Calculations on NaLaSn2O6 in No. 123 with MACE-MPA-0 (machine-learned potential) (remark: without LO-TO splitting) yield a highest Γ-point phonon frequency of 732 cm⁻¹.
Calculations on zinc selenide (ZnSe) in No. 186 (cell parameters taken from ZnS) with SevenNet-l3i5 (machine-learned potential) (remark: without LO-TO splitting) yield a highest Γ-point phonon frequency of 263 cm⁻¹. As measured, unstrained ZnSe (zinc blende, F-43m) has a highest zone-centre phonon of 205 cm⁻¹ (powder, 300 K, Raman scattering).